DFT results

DFT-LDA predicts that TiHfSi$_{3}$Ge in Cm (remark: doubtful: it includes the strain energy of another functional's geometry) has a heat of formation of -0.61 eV/atom.
mBJ predicts that monoclinic HfO2 in P21/c has a theoretical E$_{g}$^dir of 5.752 eV. Experimentally, it has a smallest direct gap of 5.61 eV (monoclinic, powder, 300 K, diffuse reflectance).
DFT (PBEsol) predicts that L10 CoPt in P4/mmm (at 3 GPa) has a change in cell volume of -1.140 %.
PBE0@PBE gives ZnCdMg$_{2}$Se$_{4}$ in Pm (+2% [100] uniaxial strain) a theoretical band-gap energy of 3.02 eV.